crystal, space group, case, functional, ΔE_f [eV/atom], experiment
Cr7TiO12, P1, -, r2SCAN, -2.5, -
AgCuZnSnTe4, I-4, -, r2SCAN+rVV10, -0.2, -
Mn4Al11, P-1, no spin, r2SCAN, -0.2, "Mn4Al11 (P-1): formation enthalpy = -318.1 kJ/mol, or -0.2198 eV/atom"
Tl2BeSiTe4, I-42m, -, r2SCAN, -0.3, -
Ag2AlBO4, I-4, -, r2SCAN, -1.9, -
Hf4TaN4, I4/m, -, r2SCAN, -1.6, -
Ca6Tl5, Immm, -, r2SCAN+rVV10, -0.5, -
Ba2NdBiO6, C2/m, -, r2SCAN, -2.6, -